First-principles data

zircon-type ScPO4 [I41/amd] / optB88-vdW / computed bandgap energy: 4.53 eV; vs lab value: optical gap 7.0 eV (single crystal, excitonic)
wurtzite HgTe, (10-10) facet, thickness t = 8.0 Å / PBEsol / computed bandgap energy: 0.70 eV; vs lab value: bulk HgTe (F-43m): band gap 0.0 eV (300 K)
Pd₂SiGe [Pmc2₁, orthorhombic] / LDA / computed bandgap energy: 0.00 eV
SnSe₂ [Fd-3m, cubic] / PBE / computed bandgap energy: 0.36 eV; vs lab value: SnSe2 (P-3m1): band gap 1.0 eV
MgZnO₂ [Pmn2₁, orthorhombic], (100) facet, thickness t = 8.2 Å / PBE / computed bandgap energy: 2.15 eV; vs lab value: MgZnO2 (alloy, P63mc): band gap 4.5 eV (film)
YNbO4 [P21], (100) surface, 15.3 Å film / PBE / computed bandgap energy: 2.63 eV; vs lab value: bulk YNbO4 (C2/c): optical gap 4.3 eV (luminescence excitation spectrum)
BiSbSeTe2 [R3m], sheet, 1 layer / PBE0@PBE / computed bandgap energy: 1.79 eV
AlSb [F-43m], (110) surface, 17.4 Å film / GLLB-SC / computed bandgap energy: 1.31 eV; vs lab value: bulk AlSb (F-43m): band gap 1.63 eV (300 K, bulk)